At the DFT-PBE level, Co2NiMn in I4/mmm shows a volume of 11.4 Å³/atom. At the DFT-PBEsol level, ordered Sc₀.₇₅In₀.₂₅N in R-3m shows a volume of 11.5 Å³/atom. According to DFT-PBEsol, ReO₃ in P6₃22 (ε_biax = -3% in the (0001) plane) has a volume of 10.9 Å³/atom. Measurements on unstrained ReO3 (Pm-3m) find a volume of 13.02 Å³/atom (diffraction). At the DFT-PBE level, TaWSi₄ in Cmmm shows a volume of 14.2 Å³/atom. At the DFT-PBEsol level, Ta2O4Se in C2/m (at 6 GPa) shows a volume of 20.2 Å³/atom. According to DFT-PBE, TaNbO₅ in Pm (P = 6 GPa) has a volume of 13.7 Å³/atom. At the DFT-PBEsol level, Cs₂Se in P6₃/mmc shows a volume of 39.6 Å³/atom. According to DFT-PBEsol, TaCu in C2/m (-0.5% uniaxial strain along [100]) has a volume of 15.0 Å³/atom. According to GFN1-xTB (tight binding), Ge₂C in P3m1 (P = 6 GPa) has a volume of 15.5 Å³/atom. According to DFT-PBE, LiAgSn₂ in P-3m1 (P = 0.5 GPa) has a volume of 22.9 Å³/atom. According to DFT-PBE, Si4GeC3 in P-43m has a volume of 12.8 Å³/atom. At the DFT-PBE level, Si₂CGe in P3m1 (ε_biax = +1.6% in the (11-20) plane) shows a volume of 15.8 Å³/atom. At the DFT-PBE level, Ni₄FeRu₃ in R-3m (P = 7.5 GPa) shows a volume of 11.9 Å³/atom. At the DFT-PBEsol level, NaLiMn₃O₆ in C2 (+1% axial strain in the [100] direction) shows a volume of 10.5 Å³/atom. At the r2SCAN+D3(BJ) level, AuAlO2 in P4/mmm shows a volume of 12.4 Å³/atom. At the r2SCAN+D3(BJ)-ATM level, Nb₄TiCN₄ in R3m (P = 5 GPa) shows a volume of 10.4 Å³/atom. According to PET-OMat-S (machine-learned potential), MgCdTe2 in P-4m2 has a volume of 35.4 Å³/atom. According to DFT-PBEsol, ordered Al₀.₇₅In₀.₂₅P in P-43m has a volume of 21.6 Å³/atom. At the SevenNet-0 (machine-learned potential) level, Pb₂HfSnO₆ in P4/m (ε_biax = -1.5% in the (001) plane) shows a volume of 13.8 Å³/atom. At the DFT-PBE level, AgSbSeTe in P3m1 (+1% biaxial strain in the (0001) plane) shows a volume of 27.1 Å³/atom. According to rev-vdW-DF2, BN in Fmm2 (ε_biax = -1.2% in the (010) plane) has a volume of 8.7 Å³/atom. In experiments on unstrained BN (F-43m), the volume is 5.91 Å³/atom (diffraction). According to DFT (LDA), InGa5P4 in R3m has a volume of 20.8 Å³/atom. According to PBE+D2, hcp Mg in P63/mmc has a volume of 20.8 Å³/atom. In the lab, it shows a volume of 23.79 Å³/atom (diffraction). At the DFT-PBEsol level, TaTiC₂ in P-6m2 shows a volume of 11.4 Å³/atom.